Simulation summary

formula, symmetry, case, expt., functional, remark, result
monoclinic Bi4HgZnRb4Cs4, C2/m, -, -, DFT-LDA, doubtful: the gap is so narrow that the bands may be inverted, hole mass (harmonic mean over directions) 1.145 m_e
orthorhombic intermetallic La2InBi5, Cmmm, "indium-site germanium (Ge_In), substituted fraction x = 1/4", -, r2SCAN meta-GGA, -, density of states within about 0.4 eV of the Fermi level 0.552 states/eV per atom
intermetallic Cr5Mn, -, "(100)-oriented film, ~13 Å thick ({100} of the parent cubic lattice), outermost Cr replaced by Fe", -, DFT (PBEsol), doubtful, theoretical band gap 0.00 eV
monoclinic ordered Ga0.5Al0.5P, C2/m, "(100) surface, film 19.3 angstroms in thickness", -, HSE06 hybrid DFT, -, ionization energy 5.09 eV
D022 Pd3Ta, I4/mmm, "palladium-site titanium (Ti_Pd) (site 1 of 2), substituted fraction x = 1/27", -, r2SCAN meta-GGA, -, density of states within about 0.4 eV of the Fermi level 0.445 states/eV per atom
intermetallic SrAgCu, -, "(11-20)-oriented film, approx. thickness 11 Å, Au instead of the outermost Ag", -, HSE06 hybrid DFT, -, work function 3.03 eV
A15 SnTa3, -, "tantalum-site tungsten (W_Ta), substituted fraction x = 1/24", -, HISS, -, density of states within about 0.4 eV of the Fermi level 0.672 states/eV per atom
trigonal SbTeCl, P3m1, -, -, r2SCAN+D3(BJ), -, hole mass (harmonic mean over directions) 0.772 m_e
InAl4As2Sb3, Cm, "(010) surface, 4.3 Å film", -, DFT (PBEsol), -, theoretical smallest direct gap 1.582 eV
monoclinic palladium nickel germanide (Pd3NiGe4), Pm, -, -, r2SCAN meta-GGA, -, density of states within about 0.4 eV of the Fermi level 0.287 states/eV per atom
trigonal hafnium zirconium carbide (Hf2ZrC3), P-3m1, -, -, r2SCAN meta-GGA, -, lattice constant a 3.297 Å; lattice constant c 16.17 Å
Zr2PdAu3, P4mm, "Cd substituting for Pd, 1 in 4", -, AM05, -, density of states within about 0.4 eV of the Fermi level 0.493 states/eV per atom
Sr2NiAgAl4, Pm, -, -, MACE-MPA-0 (machine-learned potential), -, volume 22.3 Å³ per atom
Fe3Pt2Pd2Ni3, P4mm, -, -, MACE-MPA-0 (machine-learned potential), -, elastic constant C44 101.7 GPa; Poisson's ratio (Hill average) 0.328
trigonal zirconium palladium phosphide (ZrPd2P2), P-3m1, "neutral interstitial carbon atom (C_i), 30-site supercell", -, HSE06 hybrid DFT, -, density of states within about 0.4 eV of the Fermi level 0.430 states/eV per atom
hexagonal intermetallic ZrRhGa, P-62m, -, -, AM05, doubtful: the cell's symmetry or starting geometry may have kept it from a lower structure, density of states within about 0.4 eV of the Fermi level 0.590 states/eV per atom
L21 AlFe2Mn, -, -, -, DFT (PBEsol), not the ground state, density of states within about 0.4 eV of the Fermi level 0.899 states/eV per atom; spin polarisation near the Fermi level 70.66 %; largest spin moment on one atom 2.176 μB
cubic francium niobium bromide (Fr2NbBr6), Fm-3m, -, -, SCAN+rVV10, -, theoretical band gap 0.00 eV
tetragonal tungsten trioxide, P4/nmm, -, "WO3 (P21/c): refractive index 2.5 (single crystal, 298 K, mean of principal indices, modified Chaulnes method)", DFT (PBEsol), doubtful: two programs disagree under PBEsol, reflectance at 589 nm 28.66 %; refractive index at 589 nm 3.067; extinction coefficient at 589 nm 0.809; extinction coefficient at 193 nm 0.440
tetragonal VSiSb, P4/nmm, "(100) surface, film 8.8 angstroms in thickness", -, r2SCAN meta-GGA, -, density of states within about 0.2 eV of the Fermi level 0.422 states/eV per atom; spin polarisation near the Fermi level -50.35 %; largest spin moment on one atom 1.741 μB
rhombohedral strontium scandium chromium oxide (Sr3ScCrO6), R-3c, -, -, r2SCAN+rVV10, not the ground state, largest spin moment on one atom 2.497 μB
Cs2Li2TiO4, P-1, -, "a = 5.826 Å (powder, Guinier-Simon X-ray diffraction, on the paper's own axes)", r2SCAN meta-GGA, -, lattice constant a 5.795 Å; lattice constant b 5.902 Å; lattice constant c 9.386 Å
tetragonal ordered Zr0.5Ti0.5Fe, P4/mmm, "(110) surface, film 4.3 angstroms in thickness", -, r2SCAN meta-GGA, doubtful, density of states within about 0.2 eV of the Fermi level 0.897 states/eV per atom; spin polarisation near the Fermi level -22.15 %; largest spin moment on one atom 2.404 μB
FeCo3Si4, R3, "Ge substituting for Si (next to 6 Co, 1 Fe and 6 Si), 1 in 16", -, PBEsol+DMFT, -, largest lasting moment of a d shell in the paramagnet 0.394 μB; largest instantaneous moment of a d shell 1.650 μB